DFT results

According to LDA, AgZr2Al [P4/mmm] (remark: without LO-TO splitting) has a maximum zone-center phonon frequency (no LO-TO splitting) of 307 cm^-1.

According to PBEsol, zinc-blende GaSb [F$\bar{4}$3m, No. 216] (biaxial ε$_{∥}$ = +1.2%, (111) plane) has a mean atomic volume of 29.0 Å³ per atom.

At the PET-MAD-S 1.6 (machine-learned potential) level, Al2B2P3Sb [R3m] shows a formation energy of -0.24 eV/atom.

According to PBEsol, Mg2SnSiN4 [I-42m] (-4.5% uniaxial strain along [100], other dimensions held) (remark: without LO-TO splitting) has a maximum zone-center phonon frequency (no LO-TO splitting) of 825 cm^-1.

According to PBEsol, ordered Ge$_{0.5}$Si$_{0.5}$O$_{2}$ [C222$_{1}$, No. 20] has a K$_{0}$ of 16 GPa.

At the SevenNet-l3i5+D3(BJ) (machine-learned potential) level, As$_{3}$I$_{4}$SbTe$_{4}$ [Cm, No. 8] shows a shear modulus (VRH average) of 8.81 GPa, an E$_{Hill}$ of 22.98 GPa, a maximum phonon frequency at Γ (simulation cell) of 193.6 cm^-1, an energy relative to the composition-weighted average of TeAsI and TeSbI in their P21/m forms of 5.906 meV/atom and a ν$_{VRH}$ of 0.304.

At the HSE06 level, CuSb$_{3}$Zr$_{2}$ [P$\bar{4}$m2, No. 115] shows a DOS within ~0.2 eV of E$_{F}$ of 0.308 states/eV per atom.

At the HSE06+BSE level, Ca$_{3}$Ga$_{3}$Ge$_{2}$O$_{14}$Sb [P321, No. 150] shows an index of refraction at 589 nm (excitons included) of 1.901.

According to vdW-DF3-opt2, AlIn$_{2}$P$_{3}$ [Imm2, No. 44] has a mean atomic volume of 24.0 Å³ per atom.

According to optB88-vdW, As$_{2}$CuLa [R$\bar{3}$m, No. 166] (remark: doubtful: it includes the strain energy of another functional's geometry) has a formation energy of -0.48 eV/atom.

At the r2SCAN level, ordered Mg$_{0.5}$Hg$_{0.5}$C$_{2}$N$_{2}$S$_{2}$ [I$\bar{4}$, No. 82] shows a formation energy of -0.11 eV/atom.

According to r2SCAN+rVV10, AlCo$_{2}$Ta [Fm$\bar{3}$m, No. 225] (biaxial ε$_{∥}$ = -2.25%, (001) plane) has a DOS within ~0.2 eV of E$_{F}$ of 0.204 states/eV per atom, a ⟨v$_{F}$⟩ of 4.741 10⁵ m/s, a spin polarization near the Fermi level of 100 %, a largest on-site spin moment of 1.143 μB, a strain energy per atom of 14.44 meV/atom and an average in-plane stress (tensile positive) of -8.029 GPa. Measurements on unstrained AlCo2Ta (Fm-3m) find an ordered moment of 0.75 μB (for Co).

At the optB86b-vdW level, GaIrRhZn [F$\bar{4}$3m, No. 216] (biaxial ε$_{∥}$ = -1.5%, (110) plane) shows a DOS within ~0.2 eV of E$_{F}$ of 0.251 states/eV per atom, a ⟨v$_{F}$⟩ of 8.901 10⁵ m/s, a strain energy per atom of 8.007 meV/atom and an average in-plane stress (tensile positive) of -6.269 GPa.

According to HSE03, NTi$_{2}$ [P$\bar{3}$m1, No. 164] has a calculated band gap of 0.00 eV.

According to PBEsol, Sr2Au [I4/mcm] has an in-plane ρλ product of 19.57 10⁻¹⁶ Ω m², a ρ$_{0λ}$ along c of 16.87 10⁻¹⁶ Ω m², a ν$_{VRH}$ of 0.307, a longitudinal acoustic velocity (polycrystalline average) of 2.760 km/s, a v$_{t}$ (polycrystal) of 1.458 km/s and a Debye temperature Θ$_{D}$ from the average sound velocity of 149.4 K.

According to PET-OMAD-S (machine-learned potential), B$_{6}$V$_{2}$Zr [P6/mmm, No. 191] has a C$_{44}$ of 217.9 GPa, a ν$_{VRH}$ of 0.152, a longitudinal acoustic velocity (polycrystalline average) of 9.742 km/s, a v$_{t}$ (polycrystal) of 6.241 km/s and a Debye temperature Θ$_{D}$ from the average sound velocity of 998.7 K.

At the rigid-ion Morse (force field) level, ordered Ba$_{0.5}$Ca$_{0.5}$TiO$_{3}$ [R3, No. 146] shows a K$_{0}$ of 123 GPa.

At the PET-OMat-S (machine-learned potential) level, CaPd2Zn2 [I4/mmm] shows a K$_{0}$ of 74 GPa.

At the LDA level, Ba$_{2}$CaO$_{8}$Ta$_{2}$ [R$\bar{3}$m, No. 166] (remark: doubtful: it includes the strain energy of another functional's geometry) shows a formation energy of -3.18 eV/atom.

At the PBEsol level, ordered Rb$_{0.5}$Na$_{2.5}$P [P3m1, No. 156] (remark: doubtful: the gap is so narrow that the bands may be crossed or inverted) shows a calculated band gap of 0.08 eV.

At the HSE06 level, Sr2CrNbO6 [C2/m] (at 2 GPa) (remark: not the ground state) shows a distance from oxygen to the furthest atom in its first coordination sphere of 1.969 Å and a relative change in volume ΔV/V$_{0}$ of -1.088 %.

According to r2SCAN, AlBCu$_{2}$S$_{4}$ [I$\bar{4}$, No. 82] has a calculated band gap of 2.15 eV.

According to HSE06, FeBi2 [I4/mcm] has a DOS within ~0.2 eV of E$_{F}$ of 0.454 states/eV per atom, a spin polarization near the Fermi level of -5.19 % and a largest on-site spin moment of 3.359 μB.

At the HSE12s level, ordered W$_{0.5}$Mo$_{0.5}$Si$_{2}$C$_{3}$ [P3m1, No. 156] shows a DOS within ~0.4 eV of E$_{F}$ of 0.218 states/eV per atom.